First-principles data

r²SCAN run on RbSmS2 (R-3m) finished: mean atomic volume = 29 Å^3/atom [lab value: volume 28.34 Å³/atom (293 K, diffraction)]
r²SCAN run on L21 Fe2VAl finished: formation energy per atom = -0.3 eV per atom
the bands' velocities (r²SCAN, with PBEsol's spin-orbit correction) run on ScPt2Si (Cmcm, no. 63) finished: Drude plasma frequency calculated with r2SCAN = 3.54 eV
HSE run on Li2Ga7 (Cm, no. 8) finished: calculated smallest direct gap = 0.89 eV
GGA-PBEsol run on RhAs (Pnma, no. 62), (101) surface finished: work function φ = 5.0 eV
r²SCAN run on Ca4MnO5 (I4/m, no. 87) finished: largest site-resolved magnetic moment = 4.27 Bohr magnetons, saturation magnetization = 0.00 T, energy change from FM to the most stable non-FM ordering = -18 meV per magnetic atom
HSE06, on the structure from r²SCAN, of the electrons alone, at long wavelengths run on hashemite (BaCrO4) finished: HSE06 birefringence = 0.008, HSE06 refractive index = 1.825 [lab value: refractive index 1.96 (hashemite, at 589 nm, orthorhombic)]
r²SCAN run on C14 TiZn2 (P63/mmc, no. 194), (21-30) surface finished: surface energy per unit area = 1.8 J/m^2
HSE run on Ho3FeO6 (R-3) (remark: 4f levels left out) finished: calculated smallest direct gap = 3.93 eV, calculated band gap including spin-orbit coupling = 3.92 eV
HSE run on niningerite (MgS) finished: formation energy per atom = -1.6 eV per atom [lab value: formation enthalpy -346 kJ/mol (298.15 K)]
strained cells' stresses (r²SCAN) run on Ta2Pt3Se8 (Pbam, no. 55) finished: P-wave modulus M as provided to AMSET = 56 GPa
r²SCAN0 run on Sr12Al14O33 (I-4, no. 82) finished: calculated band gap = 3.8 eV
r²SCAN run on Mg3Au2In (Pmc21, no. 26) finished: width of the photon-energy range with indefinite permittivity = 0.00 eV, C* value in CIELAB colour space = 2, L* value = 89.1, colour coordinate a* = 2, colour coordinate b* = 0.0, lowest of the three principal plasma energies = 5.38 eV
r²SCAN run on ZnInON (Pca21, no. 29), (010) surface finished: IP = 5.7 eV
r²SCAN run on Sc4RhIn (F-43m) (remark: the magnetic order is undecided) finished: magnetic moment per atom = 0.1 μ_B/atom
r²SCAN run on Sr3MoO6 (R-3, no. 148) finished: effective mass of electrons = 1.88 m_0
r²SCAN+rVV10 run on Zr5InBi3 (P63/mcm, no. 193) finished: ratio of the second-largest to the largest principal plasma energy = 0.91, total solar absorptance of a smooth, flat surface = 44 %, daylight transmittance at a film thickness of 10 nm = 27 %, plasmonic figure of merit −ε′/ε″ at 1550 nm = 0.00, reflectance at 1550 nm = 66 %, reflectivity difference ΔR between polarisations at λ = 1550 nm = 4 points
r²SCAN run on UOsGa3 (Pm-3m, no. 221) finished: compression modulus = 140 GPa
r²SCAN run on Ti6Ga2O (Fm-3m, no. 225) finished: maximum directional lattice thermal conductivity at 300 K from the Boltzmann transport equation with r2SCAN = 12.89 W m-1 K-1
r²SCAN run on Cu(BF4)F (C2/c) finished: formation energy per atom = -2.5 eV per atom
r²SCAN+rVV10 run on ZnBe2Te3 (Cc, no. 9) finished: compression modulus = 58 GPa
r²SCAN+U run on Cu2ScO4 (C2/c, no. 15) finished: shear modulus G = 79 GPa, modulus of elasticity = 207 GPa
r²SCAN run on Hf3ZrO8 (I-42m, no. 121) finished: ε_inf = 4.81, min ω_opt(Γ) = 55 cm-1, max. Gamma-point phonon frequency (incl. LO/TO splitting) = 730 cm-1, mean wavenumber of the polar vibrational modes = 74 cm-1
PBEsol, with HSE06's band energies run on CuAl5Te8 (P-42m, no. 111) finished: relative contribution of acoustic modes to the resistivity of holes, to the nearest 5% = 5 %, momentum relaxation time τ_m for holes = 26 fs, c-axis hole mobility (tetragonal, trigonal or hexagonal crystal) = 35 cm²/(V s), hole mobility along the highest-mobility axis (full matrix elements) = 62 cm²/(V s), absolute value of the Seebeck coefficient S at p = 10¹⁸ cm⁻³ (p-type, same model) = 450 uV/K, hole DOS effective mass from the HSE06 band structure = 0.94 m_0
r²SCANh run on α-SnWO4 finished: calculated band gap = 2.2 eV [lab value: band gap 1.7 eV (α (orthorhombic), indirect, approximate)]
perturbation theory (r²SCAN) run on CdIn2GeN4 (I-42m, no. 121) finished: ε_inf specified in the AMSET settings = 7.6
r²SCANh run on Ba2ZnO3 (C2/c, no. 15) finished: calculated smallest direct gap = 4.29 eV, theoretical density = 6.19 g/cm³, E_hull (compound itself excluded from the hull) = -27 meV atom⁻¹
r²SCAN run on MnFe4Ga (P-1, no. 2) finished: formation energy per atom = 0.0 eV per atom
r²SCAN run on SrGe2 (I41/amd, no. 141), (213) surface finished: surface energy per unit area = 0.6 J/m^2
r²SCAN run on Cu2HgO4 (P-1, no. 2) finished: mean atomic volume = 13 Å^3/atom
r²SCAN+rVV10 run on CuPN2 (I-42d, no. 122) finished: theoretical density = 5.35 g/cm³, E_hull (compound itself excluded from the hull) = -14 meV atom⁻¹, cohesive energy = 4.64 eV per atom
r²SCAN run on Sb2O(SO4)(TeO3) (P-1, no. 2) finished: theoretical density = 4.78 g/cm³, E_hull (compound itself excluded from the hull) = -11 meV atom⁻¹, cohesive energy = 4.11 eV per atom